Simulation summary

[MS-PBEl] V₃SeS₃ (Cm): net spin moment = 1.0 Bohr magnetons per atom
[PBEsol] TiNbV₄ (F4̄3m), Ta-for-Nb substitution (Ta_Nb), 1 in 4: energy of substitution = -0.1 eV
[r2SCAN+rVV10] LaNiSb (P63/mmc), (11-20) surface, 10.9 Å film: density of states within about 0.2 eV of the Fermi energy = 0.205 states/eV per atom
[HSE12s] CaRuIrSi2 (I-4m2), (100) surface, 6.2 Å film (remark: doubtful: it includes the strain energy of another functional's geometry): γ_surf = 2.1 J/m²
[r2SCAN+SOC] IrCu₃ (R3̄m), (112̄0) facet, 3.9 Å film: WF = 4.5 eV
[BEEF-vdW] Fe₂Ir (C2/m), (100) facet, 12.5 Å film (remark: doubtful: it includes the strain energy of another functional's geometry): γ_surf = 2.6 J/m²
[AM05] MgAl2O4 (Cmcm), C substituting for O (next to 3 Al), 6.25% C: total spin moment ms of the cell = 1.999 μB, largest local magnetic moment (spin contribution) = 0.729 μB
[PBEsol] MgGa2S2Se2 (P1): electron band mass = 0.21 m_e
[DD-RSH-CAM] CuCNS (P6₃mc), Pb-for-Cu substitution (Pb_Cu), 1 in 8 (remark: doubtful): theoretical largest gap near EF = 1.823 eV; vs measured: undoped CuCNS (P63mc): band gap 3.6 eV
[PBEsol] Zr₂VFe₃ (R3̄m), Pt-for-Fe substitution (Pt_Fe), 1 in 12: cell parameter a = 5.066 Å, c = 11.48 Å, average distance from the dopant site to its 12 nearest neighbors = 2.733 Å, relative change in mean atomic volume = 1.558 %
[r2SCAN] HfTe3 (P21/m), Nb substituting for Hf, 1 in 8: density of states within about 0.4 eV of the Fermi energy = 0.277 states/eV per atom
[r2SCAN] SnPtO4 (Cmmm), (100) surface, 6.5 Å film: γ_surf = 1.5 J/m²